According to GLLB-SC, MgHgZn2Te4 in Cm has a theoretical band-gap energy of 1.2 eV.
According to TASK, cubic BAs in F-43m has a theoretical band-gap energy of 1.6 eV. Experiment gives it a band gap of 1.82 eV (cubic (zinc blende), single crystal, 300 K, UV-visible absorption).
At the DFT-PBEsol level, Mo₂SiP in P4mm shows a theoretical band-gap energy of 0.0 eV.
At the LDA+SOC level, Au₇Pt in Fm3̄m shows a theoretical band-gap energy of 0.0 eV.